First-principles data

Compound	Space group	Method	Remark	Result	measured
dysprosia	Pnma	hybrid DFT (HSE06)	4f levels left out	calculated smallest direct gap 4.16 eV	Dy2O3 (Ia-3): band gap = 4.9 eV
SrHfSiO5	C2/c	hybrid DFT (HSE06)	-	calculated smallest direct gap 6.56 eV	-
RbCuTiO3	Cmcm	hybrid DFT (HSE06)	-	calculated smallest direct gap 3.05 eV; bandgap calculated with spin–orbit coupling (SOC) 2.79 eV	-
Hf5Sn7O24	Pmmm	r2SCAN+rVV10	-	calculated smallest direct gap 2.79 eV	-
MnZr(BO3)2	R-3	r2SCAN+U	-	calculated smallest direct gap 3.69 eV	-
ZnSiN2	P-4m2	hybrid DFT (HSE06)	-	calculated smallest direct gap 4.13 eV	-
CsPt5IrTe2S10	P2/m	hybrid DFT (HSE06)	-	calculated smallest direct gap 1.93 eV	-
HgCdGeS4	I-4	HSE06+D3	-	calculated smallest direct gap 2.47 eV; bandgap calculated with spin–orbit coupling (SOC) 2.44 eV; D_calc 5.39 g/cm3; decomposition energy ΔEd (compound minus competing phases) 2 meV per atom	-
tetragonal palladium(II) sulfide	-	r2SCANh	-	calculated smallest direct gap 0.88 eV; D_calc 6.66 g/cm3; decomposition energy ΔEd (compound minus competing phases) -146 meV per atom	band gap = 1.6 eV (approximate, n-type), density = 6.7 g/cm³ (tetragonal, 298 K)
Ca2RuH6	Fm-3m	hybrid DFT (HSE06)	-	calculated smallest direct gap 3.92 eV	-
Bi2OSe2	P4/nmm	hybrid DFT (HSE06)	-	calculated smallest direct gap 1.11 eV	-
LaTaOF6	P21	hybrid DFT (HSE06)	-	calculated smallest direct gap 6.73 eV	-
CdAl3Sb3Te	Pmm2	hybrid DFT (HSE06)	-	calculated smallest direct gap 1.62 eV; bandgap calculated with spin–orbit coupling (SOC) 1.31 eV	-
HgZn4BeTe6	C222	r2SCAN+rVV10	-	calculated smallest direct gap 1.57 eV	-
AgNb2O6	Immm	hybrid DFT (HSE06)	-	calculated smallest direct gap 1.78 eV	-
La2ZrTe4Se	Pnma	hybrid DFT (HSE06)	-	calculated smallest direct gap 1.21 eV; bandgap calculated with spin–orbit coupling (SOC) 0.94 eV	-
Ca2AgAsSe	P63/mmc	hybrid DFT (HSE06)	-	calculated smallest direct gap 0.99 eV; bandgap calculated with spin–orbit coupling (SOC) 0.91 eV; D_calc 4.65 g/cm3; decomposition energy ΔEd (compound minus competing phases) 52 meV per atom	-
vanadium(V) oxide	C2/m	hybrid DFT (HSE06)	-	calculated smallest direct gap 3.31 eV	V2O5 (Pmmn): smallest direct gap = 2.3 eV (powder, diffuse reflectance)
Cs4Na3CaBiTe3	C2/m	HSE06+D3	-	calculated smallest direct gap 2.07 eV; bandgap calculated with spin–orbit coupling (SOC) 1.69 eV; D_calc 4.43 g/cm3; decomposition energy ΔEd (compound minus competing phases) 14 meV per atom	-
Ba4Ca8H21F3	P-62m	hybrid DFT (HSE06)	-	calculated smallest direct gap 4.07 eV; bandgap calculated with spin–orbit coupling (SOC) 3.89 eV	-
Ca2Mg3CdP4	P-3m1	hybrid DFT (HSE06)	-	calculated smallest direct gap 1.83 eV; bandgap calculated with spin–orbit coupling (SOC) 1.83 eV	-
La2LuGa4AlO12	Ibca	hybrid DFT (HSE06)	-	calculated smallest direct gap 5.13 eV; bandgap calculated with spin–orbit coupling (SOC) 5.12 eV	-
RbSr3Cu11CoO16	Cm	hybrid DFT (HSE06)	-	calculated smallest direct gap 2.46 eV; D_calc 4.99 g/cm3; decomposition energy ΔEd (compound minus competing phases) 19 meV per atom	-
CaNi3O6	P6322	r2SCAN+U	-	calculated smallest direct gap 1.09 eV	-
CaCu2TiO4	P2/c	hybrid DFT (HSE06)	-	calculated smallest direct gap 3.02 eV; D_calc 4.42 g/cm3; decomposition energy ΔEd (compound minus competing phases) 41 meV per atom	-
TaMoO5	C2/c	r2SCAN+U	-	calculated smallest direct gap 1.31 eV; bandgap calculated with spin–orbit coupling (SOC) 1.27 eV	-
spinel cadmium thioaluminate	-	HSEsol	-	calculated smallest direct gap 3.47 eV; bandgap calculated with spin–orbit coupling (SOC) 3.41 eV; D_calc 3.68 g/cm3	density = 3.65 g/cm³ (spinel, metastable high-pressure phase, X-ray density); CdAl2S4 (I-4): band gap = 3.94 eV (single crystal, 85 K, transmittance and reflectance); CdAl2S4 (I-4): optical gap = 3.94 eV (assuming a direct transition, at 85 K, from optical transmittance and reflectance, on a single crystal)
Cs3PbLa4Ta5O21	P1	hybrid DFT (HSE06)	-	calculated smallest direct gap 4.58 eV	-
BaHf2SnSe2S4	Pmn21	hybrid DFT (HSE06)	-	calculated smallest direct gap 1.50 eV	-
BeCN2	P-3c1	DFT (r2SCAN)	-	calculated smallest direct gap 2.53 eV	-
CuAl2AsSe2	I-4m2	hybrid DFT (HSE06)	-	calculated smallest direct gap 1.83 eV; D_calc 4.36 g/cm3; decomposition energy ΔEd (compound minus competing phases) 15 meV per atom	-
PbZr2SnSe2S4	Pmn21	hybrid DFT (HSE06)	-	calculated smallest direct gap 1.39 eV	-